{"formula": "NiCuGa", "sg": "P3m1", "xc": "PET-OMat-S (machine-learned potential)", "remark": "without LO-TO splitting", "highest-frequency Γ mode without LO–TO splitting [cm⁻¹]": 247}
{"formula": "Nowotny–Juza LiZnAs", "xc": "r2SCAN+rVV10", "volume per atom [Å³/atom]": 17.0}
{"formula": "L12 ScGa3", "sg": "Pm-3m", "case": "-0.75% biaxial strain in the (111) plane", "xc": "PBEsol", "ρλ along the c-axis [10⁻¹⁶ Ω m²]": 9.032, "elastic strain energy [meV atom⁻¹]": 0.971, "average in-plane stress (tensile positive) [GPa]": -1.188}
{"formula": "gamma-CuBr", "sg": "F-43m", "xc": "GFN1-xTB (tight binding)", "volume per atom [Å³/atom]": 24.5, "lab value": "volume = 23.09 Å³/atom (diffraction)"}
{"formula": "Ca2MgC3N6", "sg": "C2/m", "xc": "PBEsol", "static dielectric constant ε_0": 8.3}
{"formula": "CoAuAl2", "sg": "Fm-3m", "xc": "PET-OMat-S (machine-learned potential)", "lowest zone-center optical phonon frequency (negative if imaginary) [cm⁻¹]": 98.80}
{"formula": "3R-CuScO2", "xc": "PBEsol", "bulk elastic modulus [GPa]": 149}
{"formula": "half-Heusler TaFeSb", "sg": "F-43m", "xc": "PET-OMAD-S (machine-learned potential)", "bulk elastic modulus [GPa]": 161}